Calculated properties

At the DFT (r2SCAN) level, ordered Sn<sub>0.0625</sub>Ge<sub>0.0625</sub>Si<sub>0.875</sub> (P-42m) (+1.5% strain applied along the [001] axis) shows an average volume per atom of 21 Å³/atom. At the DFT (PBE) level, Au1 Cu1 Pb4 Sn4 (C2) ((001) plane strained biaxially by -1%) shows an a of 6.759 Å, a lattice parameter b of 11.80 Å, a length of lattice vector c of 6.801 Å, a calculated density of 9.574 g/cc, a mean nearest-neighbour (NN) spacing of 2.852 Å and a shortest Sn–X distance (X in the first shell) of 2.746 Å. At the DFT (PBEsol) level, CdHgZr2S6 (R32) (-1.6% biaxial strain in the (0001) plane) shows an E(ε) − E(0) of 5.375 meV/atom and a mean in-plane stress σ<sub>∥</sub> (positive = tensile) of -2.396 GPa. At the DFT (r2SCAN) level, fcc palladium shows an average volume per atom of 15 Å³/atom. Experiment gives it a volume of 14.75 Å³/atom (diffraction). At the MACE-MPA-0 (machine-learned potential) level, ordered CsTlBr<sub>1.5</sub>Cl<sub>1.5</sub> (Fmm2) shows a wavenumber of the lowest-lying optical phonon at the Brillouin zone centre (negative if imaginary) of -29.12 cm^-1. According to DFT-LDA, B6 N5 P1 (Amm2) (remark: doubtful: the gap is so narrow that the bands may be crossed or inverted) has a calculated direct gap E<sub>g</sub>,dir of 0.854 eV. At the PBE+D3(BJ) level, Mo1 Se4 Ti1 (P-6m2) (+1.5% strain applied along the [0001] axis) shows an average transverse strain of -0.095 %. According to DFT (PBE), ordered Mg<sub>0.5</sub>Zn<sub>0.5</sub>O (Pmn2<sub>1</sub>) has an effective mass of electrons of 0.27 m_0.